rhombohedral GeSb₂Se₂Te₂ (#166), at p = 3 GPa / revTPSS / density of states within about 0.2 eV of the Fermi energy: 0.447 states/eV per atom
tetragonal NiCuAl₂ intermetallic (#123), biaxially strained by +4.5% in the (001) plane, cell otherwise fixed / DFT-PBE / density of states within about 0.2 eV of the Fermi energy: 0.274 states/eV per atom / ⟨vF⟩: 8.543 10⁵ m/s / E_strained − E_unstrained: 42.01 meV/atom / average in-plane stress (σxx + σyy)/2 (tensile > 0): 10.67 GPa
NbAsI (P-6m2), on the lattice of NbPI / rev-vdW-DF2 / density of states within about 0.2 eV of the Fermi energy: 1.218 states/eV per atom
gamma-TiAl (P4/mmm), +1.2% biaxial strain in the (100) plane / DFT-PBEsol / density of states within about 0.2 eV of the Fermi energy: 0.910 states/eV per atom / ⟨vF⟩: 3.705 10⁵ m/s / E_strained − E_unstrained: 3.272 meV/atom / average in-plane stress (σxx + σyy)/2 (tensile > 0): 2.751 GPa
Co2Cu (P-3m1), +2% biaxial strain in the (0001) plane / DFT-r2SCAN / density of states within about 0.2 eV of the Fermi energy: 0.561 states/eV per atom / ⟨vF⟩: 4.763 10⁵ m/s / spin polarization ratio near the Fermi energy: -53.13 % / largest atomic spin magnetic moment: 1.815 μB
B2 SiRu, (001)-plane biaxial strain: +1.6% / DFT-PBEsol / density of states within about 0.2 eV of the Fermi energy: 0.124 states/eV per atom / E_strained − E_unstrained: 11.33 meV/atom / average in-plane stress (σxx + σyy)/2 (tensile > 0): 9.087 GPa
orthorhombic ordered Ba₀.₅Sr₀.₅RuO₃ (#44) / DFT-PBEsol / density of states within about 0.2 eV of the Fermi energy: 0.488 states/eV per atom / spin polarization ratio near the Fermi energy: -10.71 % / largest atomic spin magnetic moment: 1.170 μB
L11 PtCu (#166), (0001)-plane biaxial strain: -0.5% / DFT-PBEsol (remark: doubtful) / density of states within about 0.2 eV of the Fermi energy: 0.415 states/eV per atom
Ni2P (P-62m), on the lattice of Mn2P / DFT-PBEsol / density of states within about 0.2 eV of the Fermi energy: 0.680 states/eV per atom
orthorhombic Cu₂SiP₂ (#47) / DFT-PBEsol / density of states within about 0.2 eV of the Fermi energy: 0.406 states/eV per atom
rhombohedral RuCoSi₄ (ruthenium cobalt silicide) (#166) / WC / density of states within about 0.2 eV of the Fermi energy: 0.343 states/eV per atom
rhombohedral Co₂PtCu₄ intermetallic (#160), (0001)-plane biaxial strain: -2.4% / DFT-PBE / density of states within about 0.2 eV of the Fermi energy: 0.740 states/eV per atom / spin polarization ratio near the Fermi energy: -56.47 % / largest atomic spin magnetic moment: 1.670 μB
CoPd (P3m1), +2% biaxial strain in the (11-20) plane / DFT-PBE / density of states within about 0.2 eV of the Fermi energy: 1.217 states/eV per atom / spin polarization ratio near the Fermi energy: -63.51 % / largest atomic spin magnetic moment: 2.010 μB / E_strained − E_unstrained: 9.257 meV/atom / average in-plane stress (σxx + σyy)/2 (tensile > 0): 5.781 GPa [measured: unstrained CoPd (alloy, Fm-3m): ordered moment = 2 μB (for Co, neutron diffuse scattering)]
orthorhombic AuGa intermetallic (#62) / DFT-PBE / density of states within about 0.2 eV of the Fermi energy: 0.225 states/eV per atom
cubic LiBaPrTeO₆ (#216) / DFT-r2SCAN (remark: doubtful) / density of states within about 0.2 eV of the Fermi energy: 0.769 states/eV per atom / spin polarization ratio near the Fermi energy: 100 % / largest atomic spin magnetic moment: 1.999 μB
trigonal InB₂N₂P (#156) / r2SCAN+D4 / density of states within about 0.2 eV of the Fermi energy: 0.122 states/eV per atom
hexagonal RuBr₃ (ruthenium bromide) (#193), (0001)-plane biaxial strain: +2.4% / r2SCAN+D3(BJ) / density of states within about 0.2 eV of the Fermi energy: 0.711 states/eV per atom / E_strained − E_unstrained: 2.229 meV/atom / average in-plane stress (σxx + σyy)/2 (tensile > 0): 0.630 GPa
η-AuSn₄ (#68) / DFT-r2SCAN / density of states within about 0.2 eV of the Fermi energy: 0.405 states/eV per atom
rhombohedral MnVO₃ (manganese vanadium oxide) (#148), at p = 1.5 GPa / DFT-PBE (remark: doubtful) / density of states within about 0.2 eV of the Fermi energy: 0.383 states/eV per atom / spin polarization ratio near the Fermi energy: -85.17 %
monoclinic NiPdSi₂ (nickel palladium silicide) (#11) / SCAN / density of states within about 0.2 eV of the Fermi energy: 0.305 states/eV per atom
tetragonal Hf₂TaC₃ (hafnium tantalum carbide) (#139) / WC / density of states within about 0.2 eV of the Fermi energy: 0.220 states/eV per atom
orthorhombic CuSn₄ intermetallic (#68) / DFT-PBEsol / density of states within about 0.2 eV of the Fermi energy: 0.429 states/eV per atom
BeCo2Si (Fm-3m) / DFT-r2SCAN / density of states within about 0.2 eV of the Fermi energy: 0.346 states/eV per atom / ⟨vF⟩: 3.283 10⁵ m/s
tetragonal Fe₃Co₃Ga₂C (iron cobalt gallium carbide) (#99), at p = 6 GPa / DFT-PBE / density of states within about 0.2 eV of the Fermi energy: 0.678 states/eV per atom / spin polarization ratio near the Fermi energy: -65.27 % / largest atomic spin magnetic moment: 2.235 μB